First-principles data

At the mBJ level, ordered Ga0.75Al0.125In0.125N (space group Cm, monoclinic) shows a harmonic mean of the directional hole effective masses of 0.794 m_0.

According to MACE-MPA-0+D3(BJ) (machine-learned potential), the point defect V_{Se}⁰ (3-fold site) in Sb2Se2Te (space group R3m, rhombohedral) (under +3% of biaxial strain in the (0001) plane, 35-atom cell, from the pure elements) has a defect formation energy of 1.3 eV.

At the DFT (r2SCAN) level, TiSiC2 (space group P-4m2, tetragonal) (remark: doubtful: it includes the strain energy of another functional's geometry) shows an energy relative to the composition-weighted average of SiC and TiC in their F-43m forms of 175.7 meV atom⁻¹.

At the DFT (LDA) level, Sb substituting for Sn in stannite Cu2CdSnSe4 (space group I-42m) (1 in 4) (remark: doubtful: it includes the strain energy of another functional's geometry) shows a substitution energy of 1.1 eV.

At the DFT (PBEsol) level, the point defect Hg_{Al} in ordered Ga0.5Al0.5P0.5Sb0.5 (space group P3m1, trigonal) (11.1% Hg) (remark: doubtful) shows a M_tot per cell of 0.030 μB and a maximum local spin moment of 0.002 μB.

At the DFT (PBEsol) level, Sc substituting for V (site 2 of 2) in V3CrO8 (space group Cmmm) (1 in 6) shows an a of 6.368 Å, a length of lattice vector b of 6.459 Å, a c of 5.711 Å, a mean dopant-site bond length (CN = 6) of 2.066 Å and a volumetric strain based on volume per atom of 2.421 %.

At the DFT (r2SCAN) level, ScIn3O6 (space group R3, rhombohedral) (remark: doubtful: it includes the strain energy of another functional's geometry) shows a ΔHf of -2.3 eV per atom.

According to DFT (PBE), ordered Ge0.25Sn0.75O2 (space group P3, trigonal) has a mean atomic volume of 23 Å^3/atom.

According to PET-OMat-S (machine-learned potential), the (001) surface of NiCoB2 (space group P21/m) (5.3 Å film) has a specific surface energy of 2.1 J m-2.

At the PET-OMAD-S (machine-learned potential) level, ordered HfSiSe0.5S0.5 (space group P4mm, tetragonal) shows a mean atomic volume of 17 Å^3/atom.

At the DFT (PBE) level, a (010)-oriented surface of tantala (Ta2O5) (space group Cmmm, orthorhombic) (19.7 Å film) shows a calculated Eg^dir of 1.940 eV. Experiment gives bulk Ta2O5 (Amm2) a band gap of 4.0 eV (powder, diffuse reflectance).

At the PBE+D3(BJ) level, ordered AlSe0.5S0.5 (space group P-6m2, hexagonal) (under +1.5% of biaxial strain in the (0001) plane (on the ordered crystal's own axes)) shows a calculated max. energy gap near EF of 1.185 eV and a calculated energy gap between occupied and unoccupied states of 1.185 eV.

At the DFT (r2SCAN) level, the (100) surface of TiVGe2Si2 (space group C2) (4.2 Å film) shows a density of states N(E) averaged over approximately EF ± 0.2 eV of 0.496 states/eV per atom.

According to DFT (PBE), the point defect Al_{Ge} (site 2 of 2) in ordered Hf0.5Zr0.5GeO4 (space group I-4, tetragonal) (1 in 4) has an a of 4.906 Å, a c of 10.60 Å, a mean dopant-site bond length (CN = 4) of 1.813 Å and a volumetric strain based on volume per atom of -0.222 %.

According to DFT (PBE), As substituting for S (next to 3 Cd and 1 Zn) in Cd2ZnS2Se (space group P3m1) (25% As) has an a of 4.119 Å, a c of 10.42 Å, a mean dopant-site bond length (CN = 4) of 2.620 Å and a volumetric strain based on volume per atom of 1.736 %.

At the PBE+D4 level, the (010) surface of BaCa5 (space group C2/m) (12.0 Å film) (remark: doubtful: it includes the strain energy of another functional's geometry) shows a specific surface energy of 0.6 J m-2.